First-principles data

Crystal, Space group, System, Functional, Result, lab value
alpha-Ti, P63/mmc, -, "PET-OMAD, Reuss's bound at 300 K, on a structure that the potential relaxed and DFT didn't", bulk elastic modulus 99 GPa, bulk modulus = 107.7 GPa (293 K)
AlB2-type B₂Hf, No. 191, -, DFT-r2SCAN, bulk elastic modulus 257 GPa, "bulk modulus = 282 GPa (powder, radial X-ray diffraction under pressure)"
B3 BeTe, -, -, r2SCAN+D4, static dielectric constant ε_0 8, -
rock-salt CaTe, No. 225, -, r2SCAN0, calculated energy band gap 3.3 eV, optical gap = 4.1 eV
zinc-blende SZn, No. 216, -, DFT-PBE, highest Γ-point phonon frequency including LO-TO splitting 327 1/cm; zone-center LO phonon frequency 327 1/cm, "zone-centre LO phonon = 352 cm⁻¹ (cubic, 300 K)"
beta-CN₂Sr, No. 166, -, DFT-HSE06, heat of formation -0.9 eV atom⁻¹, "CN2Sr (phase not stated): formation enthalpy = -72.5 kcal/mol, or -0.786 eV/atom (298 K)"
B2 CuSc, No. 221, -, LAK, average volume per atom 18 Å³ per atom, volume = 17.26 Å³/atom (diffraction)
beta-Ga₂O₃, No. 12, structure relaxed at the r²SCAN level, G0W0 from PBE, calculated min. direct gap 4.55 eV, "smallest direct gap = 4.9 eV (β, ARPES)"